Ga₄P₂AsSb(11-20) slab (R3m, No. 160), 10.2 Å film by DFT (r2SCAN) → computed energy gap 0.89 eV
CuAlGe2P4 (I-4), Sn substituting for Al, 1 in 4 by DFT (PBE) → ΔE_sub 1.82 eV
copper chromium selenide CuCrSe₂ (R3m, No. 160), (11-20) surface, 5.5 Å film by DFT (PBE) → density of states within about 0.2 eV of the Fermi energy 0.407 states/eV per atom, spin polarization near EF 100 %, maximum site-projected spin moment 3.515 Bohr magnetons
Ti-Ta-Al compound TiTaAl₆ (C2/m, No. 12), (010) surface, 5.7 Å film by DFT (PBE) (remark: doubtful: it includes the strain energy of another functional's geometry) → γ_surf 2.00 J/m^2
Au-Cu-Sn compound AuCuSn₂ (R3, No. 146), neutral Cu vacancy defect (site 2 of 3), 24-atom cell by SCAN → density of states within about 0.4 eV of the Fermi energy 0.359 states/eV per atom
ordered K₂Se₀.₅Te₀.₅ (R-3m, No. 166) by DFT (PBE) → conduction-band effective mass 0.31 mₑ
GaSe, neutral Ga-on-Se antisite in a sheet, 36-atom cell by DFT (PBEsol) (remark: doubtful) → E_vac − EF 4.94 eV
indium arsenide InAs (Pa-3, No. 205), Zn incorporated on the In sublattice, 1 in 16 by optB86b-vdW (remark: doubtful: it includes the strain energy of another functional's geometry) → ΔE_sub 0.24 eV
hafnium cobalt silicide HfCoSi, (110)-oriented slab, about 8 Å thick (on the ordered crystal's own axes), with Fe for the outermost Co by DFT (PBE) → mean nearest-neighbor separation 2.399 angstrom, thickness d from the bottommost to the topmost atom 6.133 angstrom, substituent–host NN distance in the slab 2.340 angstrom
C (Fmmm, No. 69) by r²SCAN+rVV10 → average volume per atom 8.8 Å³ per atom; vs experiment: volume = 8.74 Å³/atom (diffraction)
Heusler TiRu2Al (Fm-3m), neutral Ti-on-Ru antisite, 32-atom cell by AM05 (remark: doubtful) → density of states within about 0.4 eV of the Fermi energy 0.610 states/eV per atom
t-HfO₂, Ta incorporated on the Hf sublattice, under -2% of biaxial strain in the (001) plane, 1 in 8 by AM05 → computed widest DOS gap near the Fermi level EF 3.959 eV, computed energy gap between occupied and unoccupied states 0.000 eV; vs experiment: undoped HfO2 (amorphous): band gap = 5.7 eV (electron energy loss spectroscopy)
platinum palladium silicide PtPdSi₂ (Pmn2₁, No. 31) by DFT (PBE) → density of states within about 0.2 eV of the Fermi energy 0.245 states/eV per atom
InSbSeTe₂ (R3m, No. 160), neutral Te vacancy defect (next to 3 In), 35-atom cell, from the pure elements by DFT (LDA) (remark: doubtful: it includes the strain energy of another functional's geometry) → ΔEf 1.45 eV
InGa₃Te₂S₂ (P3m1, No. 156), neutral Ga vacancy defect (site 2 of 3), 32-atom cell by PBE+D4 (remark: doubtful) → net spin magnetisation per cell 0.494 Bohr magnetons, maximum site-projected spin moment 0.042 Bohr magnetons
wurtzite CdS (P63mc) by DFT (PBEsol) → average volume per atom 24.8 Å³ per atom; vs experiment: volume = 25.12 Å³/atom (diffraction)